| crystal | method | average DOS within approximately ±0.2 eV of the Fermi level [states/eV per atom] | spin polarisation of the electronic states near the Fermi level [%] | largest on-site spin moment [Bohr magnetons] | experiment |
|---|---|---|---|---|---|
| AlB₂Fe₂ MAB phase | DFT-LDA | 0.543 | -10.46 | 1.203 | ordered moment = 1.22 μB (for Fe, 5 K, SQUID saturation magnetization per Fe atom) |